Calculated properties

- Sc4In3N7 [#166], R-3m order with 43% unlike pairs: r²SCAN (remark: doubtful: it includes the strain energy of another functional's geometry) total energy minus that of the R-3m configuration in which 14% of pairs are unlike 15.98 meV atom⁻¹
- BaSrHfTaO6 [#216]: GGA-PBEsol (remark: doubtful: it includes the strain energy of another functional's geometry) E_form -3.15 eV atom⁻¹
- GaIn5P3As3 [#156]: PBEsol+D3(BJ) volume 25.0 Å³ per atom
- caesium fluoride, 2D sheet: GGA-PBEsol valence band maximum below the vacuum level 5.17 eV
- ordered CaMg0.5Zn1.5O3 [#146], -2% biaxial strain in the (0001) plane: GGA-PBE reciprocal of the direction-averaged inverse hole effective mass 2.003 m_e, strain energy E_s 5.078 meV atom⁻¹, mean in-plane stress σ_∥ (positive = tensile) -2.889 GPa
- moly disulfide, 2D sheet, +1.2% biaxial strain in its plane: GGA-PBEsol wavenumber of the lowest-lying optical phonon at the Brillouin zone centre (negative if imaginary) 281.7 cm⁻¹
- Ag2CuSn [#25], -1% biaxial strain in the (001) plane: MACE-MPA-0 (machine-learned potential) volume 17.7 Å³ per atom
- Ni3SO6 [#146]: GGA-PBE (remark: not the ground state) a-axis length 4.951 Å, c 13.45 Å, ρ_calc 5.307 g/cc, mean nearest-neighbour distance 1.806 Å, minimum first-shell coordination distance d_min of S 1.638 Å, longest S–neighbour distance in the first coordination sphere 1.846 Å
- SrSiS2F2 [#31]: HSE06@PBE theoretical electronic band gap 3.52 eV
- ordered In0.5Al0.25Ga0.25P0.75As0.25 [#25], at 3 GPa: GGA-PBE volume 23.2 Å³ per atom
- Ti3Co3SiGe2 [#189], P-62m order with 67% unlike pairs: GGA-PBE net magnetic moment μ 0.09 Bohr magnetons per atom
- Zr5SiSn3 [#193]: GGA-PBEsol DOS within ~0.4 eV of E_F 0.590 states/eV per atom
- ordered TaReSe0.5Te3.5 [#156], at 3 GPa: optB88-vdW theoretical electronic band gap 0.00 eV
- B2NP [#156], -0.5% uniaxial strain along [1-100]: GGA-PBEsol mean lateral strain ε_lat 0.067 %
- orthorhombic lanthanum scandium oxide [#62], +4.5% uniaxial strain along [100]: HSE06 theoretical E_g^dir 5.735 eV; vs observed: unstrained LaScO3 (Pnma): band gap = 6.0 eV (onset of optical conductivity)
- ScTiN2 [P4/mmm], P4/mmm order with 22% unlike pairs: GGA-PBE a-axis length 3.096 Å, c 13.12 Å, ρ_calc 4.787 g/cc, mean nearest-neighbour distance 2.135 Å